PBE0 gives Sb2Se2Te (space group R3m, no. 160) ((0001)-plane biaxial strain: +3%, cell clamped out of plane) (remark: doubtful: the step to a band edge, which was taken from another method's bands, may not hold here) a computed E_gap of 0.73 eV.
GGA-PBE predicts that LiScO2 (space group C2/c) (on the lattice of LiAuO2) has a computed E_gap of 3.05 eV.
HSE06 hybrid DFT predicts that GaSc2N3 (space group P-3m1, no. 164) has a computed E_gap of 1.92 eV.
GGA-PBE gives MoGeNi (space group I4mm) (on the lattice of MoGeSi) a computed E_gap of 0.00 eV.
DFT-LDA gives PbSiF6 (space group R-3) (+0.5% biaxial strain in the (10-10) plane) a computed E_gap of 5.62 eV.
GGA-PBEsol gives PtCo2Nb (space group P4/mmm, no. 123) (uniaxial [110] strain of +2%) a computed E_gap of 0.00 eV.
GGA-PBEsol gives Ga4MgCdO8 (space group F-43m, no. 216) ((001)-plane biaxial strain: +2%, cell clamped out of plane) a computed E_gap of 2.03 eV.
HSEsol gives Al2InScN4 (space group P4/mmm, no. 123) a computed E_gap of 1.49 eV.
Measurements on unstrained KO3Cl (P21/m) find a band gap of 8.0 eV (reflection and photoemission yield spectra). HSE06@PBE predicts that KO3Cl (space group Pnma, no. 62) (sheared by +6.75% between the [001] and [100] axes) (remark: doubtful: the step to a band edge, which was taken from another method's bands, may not hold here) has a computed E_gap of 7.38 eV.
rSCAN gives MnGeTe2 (space group Pmmm, no. 47) a computed E_gap of 0.00 eV.
GGA-PBE gives SnSi5C6 (space group Cm) (+1.5% uniaxial strain along [001], other dimensions held) a computed E_gap of 1.90 eV.
DFT-LDA gives Sn5Ge3O8 (space group Cm, no. 8) (0.5 GPa) (remark: doubtful: the cell's symmetry or starting geometry may have kept it from a lower structure) a computed E_gap of 1.22 eV.
GW (G₀W₀@PBE) predicts that Hf2BiNaO6 (space group P4mm, no. 99) has a computed E_gap of 3.85 eV.
GGA-PBEsol gives K6Cl5Br (space group Cmmm) a computed E_gap of 4.42 eV.
When InTe (P63/mmc) is measured, the band gap is 1.8 eV (film, 2 layers, scanning tunnelling spectroscopy). PBE+D3(BJ) predicts that InTe (space group P63/mmc, no. 194) (uniaxial [11-20] strain of -0.8%) has a computed E_gap of 0.26 eV.
PBE0@PBE gives SnZr3Ba4O12 (space group P4/mmm, no. 123) a computed E_gap of 5.21 eV.